InAuPdSn in No. 156 / PBEsol (remark: without LO-TO splitting) / highest zone-center phonon frequency 201 cm-1
2H-GeC, at 4.5 GPa / PBEsol (remark: without LO-TO splitting) / highest zone-center phonon frequency 786 cm-1
TiTaRu₂ in No. 123 / PBEsol (remark: without LO-TO splitting) / highest zone-center phonon frequency 278 cm-1
hcp Hf in P63/mmc, +3% shear strain between [0001] and [11-20] / PBEsol (remark: without LO-TO splitting) / highest zone-center phonon frequency 107 cm-1
HfMoN2 in P-6m2 / PBEsol (remark: without LO-TO splitting) / highest zone-center phonon frequency 539 cm-1
rock-salt RbBr in No. 225 / PBE (remark: without LO-TO splitting) / highest zone-center phonon frequency 76 cm-1; vs measured: RbBr (Fm-3m): highest zone-centre phonon 88 cm⁻¹ (film, far-infrared transmission)
TiMo₃ in No. 65 / PBE (remark: without LO-TO splitting) / highest zone-center phonon frequency 248 cm-1
GaAlN2 in I-42d / PBEsol (remark: without LO-TO splitting) / highest zone-center phonon frequency 712 cm-1
Sc2C in P-3m1, on the lattice of Ta2C / PBEsol (remark: without LO-TO splitting) / highest zone-center phonon frequency 555 cm-1
Ti₂NbCN₂ in No. 156 / PBEsol (remark: without LO-TO splitting) / highest zone-center phonon frequency 662 cm-1
rock-salt PbTe in No. 225, +0.5% biaxial strain in the (001) plane / PBEsol (remark: without LO-TO splitting) / highest zone-center phonon frequency 45 cm-1; vs measured: unstrained PbTe (rock salt, Fm-3m): highest zone-centre phonon 18 cm⁻¹ (5 K, optical spectroscopy)
WTaCuAl₅ in No. 123 / r²SCAN (remark: without LO-TO splitting) / highest zone-center phonon frequency 385 cm-1